Calculations on gold difluoride (AuF2) (Cmce) with LDA yield a volume of 14 Å³ per atom.
With r²SCAN, we obtain for the Ru-Pt-Ga compound RuPtGa2 (Fm-3m) a volume of 14 Å³ per atom.
With r²SCAN, we obtain for low quartz (silica) (at 8 gigapascals) a volume of 11 Å³ per atom. When SiO2 (P3121) at ambient pressure is measured, the volume is 12.58 Å³/atom (diffraction).
With HSE12s, we obtain for WAs2 (P63/mmc) a volume of 19 Å³ per atom.
Calculations on stannite-type ZnAg2GeS4 with r²SCAN yield a volume of 21 Å³ per atom.
Calculations on AlCdSbSe (R3m) (-2% (0001) biaxial strain) with CAM-B3LYP yield a volume of 28 Å³ per atom.
With HSEsol, we obtain for cesium azide (CsN3) (R-3m) a volume of 27 Å³ per atom.
With PBEsol+D3(BJ), we obtain for ordered GaP0.75Sb0.25 (P-43m) a volume of 22 Å³ per atom.
With PBEsol, we obtain for ordered Sn0.25Si0.25Ge0.5 (P3m1) (uniaxial strain ∥ [1-100]: +1.5%) a volume of 25 Å³ per atom.
With PET-OMat-S+D3(BJ) (machine-learned potential), we obtain for gallium(II) sulfide (GaS) (R3m) a volume of 21 Å³ per atom. Experiment gives GaS (P63/mmc) a volume of 21.57 Å³/atom (diffraction).
Calculations on ScRbO2 (scandium rubidium oxide) (P63/mmc) with r²SCAN+D3(BJ)-ATM yield a volume of 16 Å³ per atom. In experiments on it, the volume is 14.63 Å³/atom (diffraction).
Calculations on B3 magnesium telluride (uniaxial strain ∥ [110]: +1%) with AM05 yield a volume of 35 Å³ per atom. As measured, unstrained MgTe (P63mc) has a volume of 33.00 Å³/atom (diffraction).
With PBEsol, we obtain for Ag2MgSiS4 (I-4) a volume of 21 Å³ per atom.
With r²SCAN, we obtain for the Co-Pd-Pt compound Co2PdPt5 (I4/mmm) a volume of 14 Å³ per atom.
With SevenNet-l3i5 (machine-learned potential), we obtain for CuAl2-type diiron boride a volume of 9 Å³ per atom. Experimentally, it has a volume of 9.24 Å³/atom (diffraction).
Calculations on the Zr-Mo-Cu compound Zr2MoCu (P4/mmm) with LDA yield a volume of 17 Å³ per atom.
Calculations on β-molybdenum disilicide (-2.4% (10-10) biaxial strain) with PBEsol yield a volume of 13 Å³ per atom. Experiment gives unstrained MoSi2 (I4/mmm) a volume of 13.42 Å³/atom (diffraction).
With r²SCAN+rVV10, we obtain for K3Cd2Cl7 (potassium cadmium chloride) (I4/mmm) a volume of 28 Å³ per atom.
With PET-OMat-S (machine-learned potential), we obtain for HfNbCu (P4/nmm) a volume of 17 Å³ per atom.
Calculations on CaAl2Te4 (calcium aluminum telluride) (P4/nbm) (+0.5% (001) biaxial strain) with PBEsol yield a volume of 30 Å³ per atom.
Calculations on double perovskite LuBa2SbO6 with PBEsol yield a volume of 15 Å³ per atom.
Calculations on Pt6In2N (platinum indium nitride) (Fm-3m) with PBEsol yield a volume of 15 Å³ per atom.
Calculations on Mg3Sn2Se5 (magnesium tin selenide) (R-3m) with HSE06 yield a volume of 23 Å³ per atom.
Calculations on Y3SbS2 (Immm) with MACE-MPA-0 (machine-learned potential) yield a volume of 24 Å³ per atom.
With r²SCAN, we obtain for SrCo2Al9 (P6/mmm) a volume of 17 Å³ per atom.
With PBEsol, we obtain for ordered ScCuGe0.5Sn0.5 (P3m1) a volume of 17 Å³ per atom.
Calculations on In2Al3P4Sb (R3m) (-1% biaxial strain in the (11-20) plane) with r²SCAN+D3(BJ) yield a volume of 24 Å³ per atom.
With PBEsol, we obtain for Fr2PIBr4 (I4mm) a volume of 40 Å³ per atom.
With r²SCAN, we obtain for In4CN2O (I-42m) a volume of 16 Å³ per atom.
With PBEsol, we obtain for the Hf-Sc-Au-Zn compound HfScAu8Zn2 (P-1) (at 1.5 gigapascals) a volume of 17 Å³ per atom.
Calculations on ZrRuCuZn (Pmmm) with SevenNet-l3i5 (machine-learned potential) (remark: doubtful: it relaxed to a cell whose proportions differ from the given one's by over 8%) yield a volume of 16 Å³ per atom.
Calculations on the Pd-Cu-In compound Pd4CuIn3 (P4/mmm) with PET-MAD-S 1.6 (machine-learned potential) yield a volume of 16 Å³ per atom.